rhombohedral SeSiY₂ [R-3m]
functional: r2SCAN
computed band gap: 0.0 eV

orthorhombic Bi₃Na₃Sr₂Yb [Amm2]
functional: HSE06
computed band gap: 0.7 eV

monoclinic H₃PtSr [C2/c]
functional: HSE06
computed band gap: 2.1 eV

monoclinic AsHSr₂ [P2₁/c]
functional: HSE06
computed band gap: 2.1 eV

monoclinic Ge₃K₂Te₅ [C2/m]
functional: HSE06
computed band gap: 0.3 eV

rhombohedral Hf₃NbS₈ [R-3m]
functional: HSE06
computed band gap: 0.0 eV

hexagonal Rh₃Sm [P6₃/mmc]
functional: HSE06
remark: 4f levels left out
computed band gap: 0.0 eV

monoclinic F₄FeSn [P2₁/c]
functional: HSE06
computed band gap: 2.9 eV

trigonal Ag₂BiPSr₂ [P3m1]
functional: HSE06
computed band gap: 0.0 eV

Ca2FeAl2Si4BO16 [P-1]
functional: HSE06
computed band gap: 2.5 eV

cubic PtZr₃ [Pm-3n]
functional: r2SCAN
computed band gap: 0.0 eV

Pd4PtSb2 [P4/mmm]
functional: r2SCAN
computed band gap: 0.0 eV

tetragonal BeCl₄Li₂ [I-42m]
functional: HSE06
computed band gap: 7.6 eV

tetragonal CdCl₆GeMn [P4₂nm]
functional: r2SCAN+U+rVV10
computed band gap: 3.4 eV

rhombohedral CsI₆Li₂Sb [R-3]
functional: HSE06
computed band gap: 3.3 eV

ZrTiO4 [P2/c]
functional: GW (G₀W₀@r2SCAN)
computed band gap: 5.0 eV
experiment: ZrTiO4 (alloy, Pbcn): band gap = 3.65 eV (diffuse reflectance at room temperature)

tetragonal CaGa₄La₃ [P4/mmm]
functional: r2SCAN
computed band gap: 0.0 eV

monoclinic H₂MnO₆SiZn₂ [P2₁/c]
functional: HSE06
computed band gap: 2.8 eV

hexagonal Ag₂MgSr [P6₃/mmc]
functional: r2SCAN
computed band gap: 0.0 eV

monoclinic CeLaRb₂Se₄ [P2/m]
functional: HSE06
computed band gap: 3.0 eV

monoclinic Ag₅NpO₅ [C2/m]
functional: HSE06
computed band gap: 0.2 eV

CsLiFe2Br8 [C2/m]
functional: r2SCAN+U+rVV10
computed band gap: 2.1 eV

monoclinic CeCs₂Pa₂Se₆ [C2/m]
functional: HSE06
computed band gap: 0.0 eV

orthorhombic AlBi₂Cs₂K [Ibam]
functional: HSE06
computed band gap: 1.0 eV

monoclinic B₃Cd₅FO₉ [Cm]
functional: GW (G₀W₀@r2SCAN)
computed band gap: 4.0 eV

tetragonal Ag₆CdTe₄ [I-42m]
functional: r2SCAN+rVV10
computed band gap: 0.0 eV

rhombohedral AsHg [R-3m]
functional: HSE06
computed band gap: 0.3 eV

orthorhombic Ba₃Pb₅ [Cmcm]
functional: r2SCAN
computed band gap: 0.0 eV

monoclinic MgMnO₁₂P₃Ti [Cc]
functional: HSE06
computed band gap: 2.8 eV

cubic F₆In₂Si [Fm-3m]
functional: HSE06
computed band gap: 4.7 eV

orthorhombic Al₂As₆Ba₅ [Pbam]
functional: HSE06
computed band gap: 0.7 eV

rhombohedral bismuth(III) telluride [R3m]
functional: GW (G₀W₀@r2SCAN)
computed band gap: 0.8 eV
experiment: Bi2Te3 (rhombohedral tetradymite, R-3m): band gap = 0.15 eV (spectroscopy)